Formula & Symmetry & System & Method & Remark & Result & lab value \\
\hline
Ti10In3Sb3 & P-62m & - & r²SCAN & - & shear modulus of elasticity 48 GPa; modulus of elasticity in tension 125 GPa & - \\
AgGaGeO₄ & R3c, No. 161 & - & TASK & - & calculated TASK band gap indirectness (E_dir − Eg) 0.00 eV & - \\
Sr3CdO4 & Pm-3m & - & r²SCAN & - & crystal density 5.65 g/cm3; formation energy ΔEcp relative to the most competing phases 39 meV atom⁻¹; cohesive energy of the solid 4.74 eV atom⁻¹ & - \\
Ca11Cd4In9 & Cmmm & - & r²SCAN & - & calculated band gap 0.00 eV & - \\
Bi2AsS2 & C2/m & - & HSE06 & - & calculated band gap 0.68 eV & - \\
CuCdAlS3 & Cm & - & TASK & - & calculated TASK band gap indirectness (E_dir − Eg) 0.00 eV & - \\
TlCuThSe₃ & Cmcm, No. 63 & - & HSE06 & - & calculated band gap 2.42 eV & - \\
half-Heusler MgNiSb & - & - & PBEsol & - & crystal density 6.27 g/cm3; formation energy ΔEcp relative to the most competing phases -47 meV atom⁻¹; DOS at EF 0.48 per eV per atom & - \\
ilmenite-type magnesium metagermanate & - & spin polarisation off & r²SCAN & - & calculated lowest direct bandgap 4.93 eV & MgGeO3 (Pbca): optical gap 5.68 eV (polycrystal, 295 K, diffuse reflectance) \\
MnP-type NiSi & Pnma & - & r²SCAN & - & ωp,mid/ωp,max (principal values) 0.96; flat-surface solar absorptance 47 %; T_vis (daylight, 10 nm thick film) 21.8 %; −ε1/ε2 at 555 nm 0.00; R at 555 nm 51 %; difference in reflectivity between polarization directions at a wavelength of 555 nm 6 points & - \\
GeSiS₄ & I4̄, No. 82 & - & DD-RSH-CAM with spin-orbit coupling & - & calculated excess of the smallest direct bandgap over the fundamental bandgap at the DD-RSH-CAM level 0.23 eV & - \\
Ag₈Cd & I4/mmm, No. 139 & - & r²SCAN & - & E_form -0.02 eV atom⁻¹ & - \\
chalcopyrite CuAlS2 & I-42d & - & r²SCAN+rVV10 & - & calculated band gap 2.23 eV & band gap 3.46 eV \\
MoAlSi & I4mm & - & r²SCAN, from the Fermi surface & - & average Drude plasma frequency 3.45 eV & - \\
Dy₃GaO₆ & Cmc2₁, No. 36 & - & r²SCAN+rVV10 & 4f moments left out & net spin moment 0.00 μB/atom & - \\
potassium plumbate (K₂PbO₃) & P6₃/mcm, No. 193 & - & HSE06 & - & calculated lowest direct bandgap 2.52 eV; calculated band gap with SOC 2.42 eV & - \\
double perovskite NiMnIn₂O₆ & - & - & derived from displacements and Berry phases for the dielectric response (r²SCAN+U) & - & average frequency ω_avg of the polar lattice vibrations 124 cm-1 & - \\
NiPdF₆ & R3̄, No. 148 & wavelength: 589 & HSE06 & - & index of refraction at λ = 589 nm (HSE06) 1.95; birefringence Δn (λ = 589 nm, HSE06 bands) 0.043 & - \\
Zr4CuGe & I422 & - & linear response in r²SCAN & - & λ 0.84 & - \\
Pd₈In₂Sb(100) slab & P4/mmm, No. 123 & - & r²SCAN & - & surface energy γ 1.37 J/m^2 & - \\
MgCu2-type ZrV₂ & - & - & r²SCAN & - & crystal density 6.28 g/cm3; formation energy ΔEcp relative to the most competing phases 63 meV atom⁻¹; cohesive energy of the solid 4.95 eV atom⁻¹; DOS at EF 1.42 per eV per atom & density 6.4 g/cm³ \\
ScTiGe₄ & Amm2, No. 38 & - & r²SCAN & - & crystal density 6.17 g/cm3; formation energy ΔEcp relative to the most competing phases 36 meV atom⁻¹; cohesive energy of the solid 4.53 eV atom⁻¹; DOS at EF 0.30 per eV per atom & - \\
zinc-blende indium phosphide & F4̄3m, No. 216 & - & HSE06 & - & calculated band gap 1.36 eV & band gap 1.3 eV (300 K) \\
MgGe(BO₃)₂ & R3̄, No. 148 & - & HSE06 & - & calculated band gap 6.60 eV & - \\
baddeleyite-type tantalum oxynitride & - & - & r²SCAN+D4 & - & E_form -2.24 eV atom⁻¹ & - \\
Sr2CrTaO6 & Fm-3m & - & r²SCAN+U & - & volume magnetization μ0M 0.00 T & - \\
antiperovskite La₃InO & - & spin-orbit: if heavy & r²SCAN with the coupling to phonons & - & γ (r2SCAN, with SOC correction if any) 7.89 mJ/(mol K²) & - \\
LaGaTe₂ & P2₁/m, No. 11 & - & AMSET without the carriers' screening of phonons (r²SCAN's bands fitted to HSE06's, with spin-orbit coupling) & - & Fröhlich scattering fraction for holes in the impurity-free crystal at 600 K 98 %; thermoelectric power factor (PF) anisotropy ratio, best/worst axis, with hole doping optimized for the best axis (AMSET, T = 600 K) 4.2; p-type PF_max (AMSET, best axis, 600 K) 18.4 μW/(cm K²); AMSET electrical conductivity at 600 K for a hole concentration of 10¹⁹ cm⁻³ 41 S/cm; AMSET carrier mobility at a p-type doping level of 10¹⁹ cm⁻³ and T = 600 K 25 cm² V⁻¹ s⁻¹ & - \\
MgHg2ZnS4 & I-4 & - & HSE06 & - & calculated lowest direct bandgap 1.98 eV & - \\
Bi6VO12 & R-3 & (11-20) surface & r²SCAN & perhaps lowered by a distortion & surface energy γ 0.15 J/m^2 & - \\
Tb₂TeS₂ & Pnma, No. 62 & - & HSE06 & - & volume 24.3 Å³/atom & - \\
LiSbS₂ & R3̄, No. 148 & - & an independent-particle absorption spectrum (r²SCAN, shifted to HSE06's gap) & - & calculated offset of the absorption edge above Eg 0.55 eV; Δn(589 nm) 0.130; refractive index n (λ = 589 nm) 3.45 & - \\